According to DFT-LDA, 2H-MoTe2 in P63/mmc (-0.75% biaxial strain in the (0001) plane) has a calculated band gap of 0.71 eV. When unstrained MoTe2 (P63/mmc) is measured, the band gap is 1.0 eV (single crystal, resistivity versus temperature).

At the DFT (PBEsol) level, β-chromium(III) phosphate (ε_biax = +1.5% in the (001) plane) (remark: not the ground state) shows a m_e* of 1.15 mₑ.

According to vdW-DF, B2NP in P-6m2, hexagonal (under an applied pressure of 3 GPa) has an orientationally averaged effective hole mass (harmonic average) of 0.147 mₑ.

According to DFT-LDA, B20 RuGe in P213, cubic has a mean atomic volume of 13.8 Å³ per atom.

According to DFT (PBEsol), TiRu2Al in P4/mmm, tetragonal (uniaxially strained by +2% along [001]) has a lowest optical phonon frequency at Γ (imaginary shown as negative) of 156.2 cm-1.

At the r2SCAN meta-GGA level, Ca2CeWS6 in P4/mmm, tetragonal (remark: doubtful) shows an electronic density of states near the Fermi level (within about 0.2 eV) of 0.342 states/eV per atom and a max. atomic spin moment m_s of 1.190 Bohr magnetons.

According to PET-OMat-S (machine-learned potential), In2GaP2Sb in Imm2, orthorhombic (lattice parameters set to In2GaAs2Sb values) has a lowest optical phonon frequency at Γ (imaginary shown as negative) of 63.12 cm-1.

At the rev-vdW-DF2 level, vanadium disulfide in P-3m1, trigonal (remark: without LO-TO splitting) shows a top zone-centre optical mode of 437 cm-1. Measurements on VS2 (P-3m1) find a highest zone-centre phonon of 390 cm⁻¹ (powder, 5 K, far-infrared absorption in a CsI pellet).

According to PET-OMat-S (machine-learned potential), Pb3ZrTi2O9 in Pmm2 (+0.8% biaxial strain in the (001) plane) has a strain energy per atom of 0.545 meV per atom and a mean biaxial stress (tension positive) of 0.745 GPa.

At the HSE06@PBE level, WSSe in P-6m2, hexagonal (under an applied pressure of 1 GPa) shows a calculated band gap of 1.24 eV. Experiment gives WSSe (P3m1) an optical gap of 1.89 eV (film, 1 layer, 4 K, reflectance contrast and photoluminescence).

At the revPBE level, rutile (titanium dioxide) (uniaxially strained by +2% along [100]) shows a strain energy per atom of 1.846 meV per atom and a uniaxial stress (+ tensile, − compressive) of 2.710 GPa.

At the DFT (PBE) level, L12 Fe3Pt (ε_biax = -1.2% in the (001) plane) shows an electronic density of states near the Fermi level (within about 0.2 eV) of 1.122 states/eV per atom, a mean Fermi speed of 3.162 10⁵ m/s, a degree of spin polarisation around E_F of -44.26 % and a max. atomic spin moment m_s of 2.669 Bohr magnetons. As measured, unstrained Fe3Pt (ordered fcc, Pm-3m) has an ordered moment of 2.7 μB (for Fe).

At the DFT (PBEsol) level, hafnium titanate in P4/nbm, tetragonal (ε_biax = -0.8% in the (001) plane) shows a strain component in the direction normal to (001) of 0.456 %.

According to SevenNet-l3i5 (machine-learned potential), NaLiTa2O6 in Cmmm, orthorhombic has a mean atomic volume of 12.0 Å³ per atom.

According to r2SCAN meta-GGA, a nanosheet of bismuth tellurochloride has a calculated band gap of 2.17 eV.

At the DFT-LDA level, Al3AsSb2 in P3m1, trigonal (ε_biax = -1.5% in the (11-20) plane) (remark: without LO-TO splitting) shows a top zone-centre optical mode of 372 cm-1.

At the DFT (PBEsol) level, rock-salt TiN in Fm-3m shows a mean atomic volume of 9.3 Å³ per atom. In experiments on it, the volume is 9.51 Å³/atom (diffraction).

At the DFT (PBEsol) level, YMg3Si2 in P6/mmm, hexagonal (under an applied pressure of 1.5 GPa) shows an electronic density of states near the Fermi level (within about 0.2 eV) of 0.447 states/eV per atom.

According to r2SCAN meta-GGA, a sheet of ZrSeTe (-1% uniaxial strain in its plane, at right angles to a shortest lattice vector) has an E_vac − E_F of 4.93 eV.

At the DFT (PBE) level, 15R-silicon carbide shows a mean atomic volume of 10.5 Å³ per atom. Measurements on SiC (P3m1) find a volume of 10.35 Å³/atom (diffraction).

At the DFT-LDA level, WSiC2 in P63mc, hexagonal (ε_biax = +1.5% in the (0001) plane) shows an electronic density of states near the Fermi level (within about 0.2 eV) of 0.478 states/eV per atom.

At the PET-OMat-S (machine-learned potential) level, Ni2ZnCu in Fm-3m shows a K_0 of 161 GPa.

According to GFN1-xTB (tight binding), Ti3MoS7Se in P3m1, trigonal (remark: doubtful: it relaxed to a cell whose proportions differ from the given one's by over 8%) has a mean atomic volume of 17.6 Å³ per atom.

At the PBE+rVV10L level, rocksalt indium nitride in Fm-3m, cubic (remark: without LO-TO splitting) shows a top zone-centre optical mode of 265 cm-1. When InN (F-43m) is measured, the highest zone-centre phonon is 457 cm⁻¹ (film, Raman scattering).